First-principles data

crystal; space group; system; functional; volume [Å^3/atom]; measured
platinum monogermanide; P6_3/mmc; -; DFT (r2SCAN); 17.1; PtGe (Pnma): volume 16.08 Å³/atom (diffraction)
spinel copper cobalt sulfide; -; -; DFT (PBE); 15.2; volume 15.14 Å³/atom (diffraction)
tetranickel nitride; P-43m; under biaxial strain of -1% in the (001) plane; DFT (LDA); 9.9; -
Hf1 Hg2 Se4; I-4; -; RPBE; 33.0; -
Mo1 N2 Nb1; P-3m1; +2% [0001] uniaxial strain; MACE-MPA-0 (machine-learned potential); 10.6; -
As2 O6 Pb1; P-31m; 7.5 GPa; DFT (PBE); 12.5; -
Ge2 Pd1 Pt5 Si1; Pm; -; MACE-MPA-0 (machine-learned potential); 15.4; -
rock-salt ScSe; Fm-3m; -; DFT (LDA); 19.1; volume 20.09 Å³/atom (diffraction)